Simulation summary

## Ge5SeTe4 (space group No. 160)
PET-OMAD-S (machine-learned potential) results
frequency of the lowest Γ-point optical mode (negative values denote imaginary frequencies): 35.99 cm⁻¹

## InGaNAs (space group P3m1)
optB88-vdW results
frequency of the lowest Γ-point optical mode (negative values denote imaginary frequencies): 24.83 cm⁻¹

## Y2ScAlN4 (space group No. 160)
MACE-MPA-0 (machine-learned potential) results
frequency of the lowest Γ-point optical mode (negative values denote imaginary frequencies): 111.2 cm⁻¹

## Zn3S2Se (space group No. 156)
r²SCAN results
frequency of the lowest Γ-point optical mode (negative values denote imaginary frequencies): 56.07 cm⁻¹

## Pt3Ag5 (space group No. 6)
SevenNet-0 (machine-learned potential) results
frequency of the lowest Γ-point optical mode (negative values denote imaginary frequencies): 43.43 cm⁻¹

## potassium yttrium tetrafluoride (space group No. 166)
SevenNet-0 (machine-learned potential) results
frequency of the lowest Γ-point optical mode (negative values denote imaginary frequencies): 85.14 cm⁻¹

## wurtzite GaP (space group P63mc), +1.5% biaxial strain in the (0001) plane
PBEsol results
frequency of the lowest Γ-point optical mode (negative values denote imaginary frequencies): 74.84 cm⁻¹

## rock-salt potassium fluoride, ε_[001] = +1%, uniaxial
PBE+D3(BJ) results
frequency of the lowest Γ-point optical mode (negative values denote imaginary frequencies): 167.7 cm⁻¹
average electronic part of the relative permittivity: 1.980
polarization-averaged long-wavelength refractive index: 1.407
birefringence Δn (n_e − n_o): 0.000
experiment: unstrained KF (Fm-3m): electronic permittivity 1.85; unstrained KF (cubic, Fm-3m): refractive index 1.352

## MgZnO2 (space group P3m1), +2.4% biaxial strain in the (0001) plane
RPBE results
frequency of the lowest Γ-point optical mode (negative values denote imaginary frequencies): 154.0 cm⁻¹

## Al2NP (space group P3m1), at 10 GPa
r²SCAN results
frequency of the lowest Γ-point optical mode (negative values denote imaginary frequencies): 72.17 cm⁻¹

## Al4SbAs3 (space group No. 215), (001)-plane biaxial strain: +1.5%
PBEsol results
frequency of the lowest Γ-point optical mode (negative values denote imaginary frequencies): 79.32 cm⁻¹

## rutile TiO2 (space group P42/mnm), +2% uniaxial strain along [001]
Buckingham (force field) results
frequency of the lowest Γ-point optical mode (negative values denote imaginary frequencies): 143.6 cm⁻¹